{"compound": "Zr2ZnGa intermetallic", "space_group": "No. 123", "method": "r²SCAN", "mass density [g/cm^3]": 7.144, "average nearest-neighbor distance ⟨d_NN⟩ [Å]": 2.928, "a [Å]": 3.053, "lattice parameter c [Å]": 7.918, "mean distance between the gallium site and the 12 closest atoms [Å]": 2.972}
{"compound": "Sr4Br7Cl", "space_group": "No. 215", "method": "r²SCAN", "mass density [g/cm^3]": 3.939, "average nearest-neighbor distance ⟨d_NN⟩ [Å]": 3.173, "a [Å]": 7.359, "average distance d_avg from Cl to the 4 nearest atoms [Å]": 3.144, "average distance d_avg from Br to the 4 nearest atoms [Å]": 3.193}
{"compound": "CsErS2", "space_group": "R-3m", "method": "GGA-PBEsol", "mass density [g/cm^3]": 5.459, "average nearest-neighbor distance ⟨d_NN⟩ [Å]": 2.901, "a [Å]": 4.038, "lattice parameter c [Å]": 23.55, "mean distance between the cesium site and the 6 closest atoms [Å]": 3.426, "measured": "a = 4.039, c = 24.017 Å"}
{"compound": "Na3F2Cl", "space_group": "No. 164", "method": "HSE", "mass density [g/cm^3]": 2.527, "average nearest-neighbor distance ⟨d_NN⟩ [Å]": 2.456, "a [Å]": 3.532, "lattice parameter c [Å]": 8.660, "mean distance between the sodium site and the 6 closest atoms [Å]": 2.505}